With LDA (VWN), we obtain for PbBr2 [#136] a calculated electronic band gap of 2.41 eV. In the lab, PbBr2 (Pnma) shows a band gap of 4.1 eV (8 K, two-photon excitation spectroscopy).
Calculations on a two-dimensional crystal of Pt3Se4Te2 (parallel bilayer, Se-on-Se stacking) with PBE+D3(BJ) yield a calculated electronic band gap of 0.00 eV.
Calculations on K2TaNbO6 [Pmm2] (1 + 1 superlattice) with LDA yield a calculated electronic band gap of 2.03 eV. As measured, KTa0.5Nb0.5O3 (alloy) has a band gap of 3.6 eV.
Calculations on SnGeSe4 [#82] with HSEsol yield a calculated electronic band gap of 2.20 eV.
Calculations on HfZrO4 [I-4m2] (1 + 1 superlattice) with PBE yield a calculated electronic band gap of 4.04 eV.
With r²SCAN, we obtain for AlGaCO [R3m] (4 + 4 superlattice) a calculated electronic band gap of 0.00 eV.
Calculations on Sc2AlGaN4 [#156] (superlattice with 1/1 periodicity) with GW (G₀W₀@PBE) yield a calculated electronic band gap of 3.57 eV.
Calculations on WMoS2Te2 [P3m1] with LDA yield a calculated electronic band gap of 0.37 eV.
With PBE+D3(BJ), we obtain for W2S3Se [P3m1] a calculated electronic band gap of 0.84 eV.
Calculations on a sheet of InGaSeTe (two layers, parallel, Se over Te) with HSE06@PBE yield a calculated electronic band gap of 1.83 eV.
With PBEsol, we obtain for Be2Fe2CoNiSi2 [#115] (superlattice with 1/1 periodicity) a calculated electronic band gap of 0.00 eV.
With PBE, we obtain for MgZnSnSiO6 [#146] (superlattice with 1/1 periodicity) a calculated electronic band gap of 2.66 eV.